First-principles data

ordered InP0.8As0.2 (space group No. 82), at 2 GPa by GFN1-xTB (tight binding) → volume 26.1 Å³/atom
IrCu3Al8 (space group No. 21), +3% biaxial strain in the (001) plane by r²SCAN → volume 15.2 Å³/atom
Ga2CO (space group P3m1), at 10 GPa by LAK → volume 12.0 Å³/atom
paraelectric LN, -0.5% biaxial strain in the (0001) plane by PET-MAD-S 1.6 (machine-learned potential) → volume 10.5 Å³/atom; vs experiment: unstrained LiNbO3 (R-3c): volume 10.29 Å³/atom (diffraction)
Na3Cl2Br (space group No. 139), +1% biaxial strain in the (110) plane by GGA-PBEsol → volume 23.7 Å³/atom
Mg3CdZn2O6 (space group No. 8), -1.5% uniaxial strain along [010] by GGA-PBEsol → volume 12.5 Å³/atom
HfZrTi2S8 (space group P3m1), +4.5% biaxial strain in the (0001) plane by PBE+D3(BJ) → volume 21.3 Å³/atom
Au2ZnSiSe4 (space group No. 82) by GGA-PBEsol → volume 23.3 Å³/atom